Ni2Ce2Mg [P4/mbm], (100) slab, 3.7 Å thick film
functional: r2SCAN
net magnetization: 0.48 μB per atom

Zn2Sc [P-62m], tungsten incorporated on the scandium sublattice, 1/9 substitution
functional: r2SCAN
energy of substitution: 2.62 eV

Au4HfSc [C2/m], (010) slab, 8.8 Å thick film
functional: PBEsol
work function Φ: 4.16 eV

In2Ba2O5 [Ima2], sulfur incorporated on the oxygen sublattice (site 2 of 3), 1/20 substitution
functional: DD-RSH-CAM
calculated largest eigenvalue gap in the neighborhood of the Fermi level: 3.172 eV
calculated ε(lowest unoccupied) − ε(highest occupied): 3.172 eV
experimental value: In2Ba2O5 (Ima2): optical gap = 2.94 eV (at an unstated temperature, by diffuse reflectance spectroscopy, on a polycrystal)

AlBiO3 [Pcca], (001) slab, 14.7 Å thick film
functional: LDA
E_vac − E_CBM: 3.96 eV

W2Tl2BaO8 [R-3m]
functional: SG4
volume per atom: 18.1 A^3/atom

SrKBrI2 [Cmcm], neutral potassium antisite on the strontium site, relative to the pure elements, supercell of 30 atoms
functional: PBEsol
ΔEf: 3.28 eV

NiAs-type SnPt, silver incorporated on the tin sublattice, 1/16 substitution
functional: PBEsol
average DOS within approximately ±0.4 eV of the Fermi level: 0.363 states/eV per atom

AlGa2N2P [Imm2], (100) slab, 10.2 Å thick film
functional: PET-MAD-S 1.6 (machine-learned potential)
surface energy: 1.03 J/m^2

GaScY2N4 [C2/m], (010) slab, 4.9 Å thick film
functional: HISS+SOC
remark: doubtful: the run may have ended in a false, metastable or unconverged electronic or spin state
work function Φ: 3.85 eV

Ta4NbIr5 [P4/mmm], (101) surface, 11.3 Å film
functional: r2SCAN
mean NN distance: 2.680 Å
slab thickness between the outermost nuclei: 10.59 Å
separation of the closest pair of atoms: 2.611 Å

Ni2AgIn2 [P3m1]
functional: LDA
calculated VBM–CBM gap: 0.00 eV

Ga3In4BP8 [P2], neutral indium vacancy (site 2 of 4), supercell size: 32 atoms
functional: r2SCAN+D3(BJ)-ATM
remark: doubtful: the moment doesn't fit the electron count, so bands are partly filled on this k-mesh
net magnetic moment of the simulation cell (spin only): 1.688 Bohr magnetons
largest on-site spin moment: 0.304 Bohr magnetons

Ti4SnTe8 [I-4m2], neutral Te vacancy (3-fold site), 26-atom cell
functional: HSE03
net magnetic moment of the simulation cell (spin only): 7.33 Bohr magnetons
largest on-site spin moment: 1.010 Bohr magnetons

L-Mg2NF, (110) slab, 7.4 Å thick film
functional: HSE06
calculated smallest valence-to-conduction band gap at the same k-point: 1.725 eV

BaMgAg [I4/mmm], (100) surface, 4.7 Å film
functional: PBEsol+D3(BJ)
remark: doubtful: it includes the strain energy of another functional's geometry
surface energy: 0.77 J/m^2

IrNbTaTi [F-43m], neutral niobium antisite on the tantalum site, supercell size: 32 atoms
functional: r2SCAN
average DOS within approximately ±0.4 eV of the Fermi level: 0.787 states/eV per atom

AlGa2BAs4 [R3m], (11-20) slab, 3.9 Å thick film
functional: sX-LDA
valence band maximum below the vacuum level: 5.93 eV

AgW7 [Cmmm]
functional: HISS
calculated VBM–CBM gap: 0.00 eV

AuPt5V4 [P4/mmm]
functional: PBEsol
elastic constant C33: 385.7 GPa
elastic constant C44: 96.77 GPa
Poisson's ratio (Hill): 0.311
polycrystalline longitudinal sound velocity: 4.980 km/s
S-wave velocity of the polycrystalline material: 2.608 km/s
Debye temperature from elastic constants: 358.4 K

Pd2Si [P-62m]
functional: r2SCAN
average DOS within approximately ±0.4 eV of the Fermi level: 0.211 states/eV per atom

Cr4Mo5 [I4/mmm], tungsten incorporated on the molybdenum sublattice (14-fold site), W doping level: 10%
functional: r2SCAN-L
average DOS within approximately ±0.4 eV of the Fermi level: 0.779 states/eV per atom

Mo3Cr3Ge2 [R32]
functional: OFR2
remark: doubtful: it includes the strain energy of another functional's geometry
mixing energy relative to Cr3Ge and Mo3Ge in the Pm-3n structure: 44.02 meV per atom

tetragonal GeP, (110) slab, 12.5 Å thick film
functional: LDA
average DOS within approximately ±0.2 eV of the Fermi level: 0.368 states/eV per atom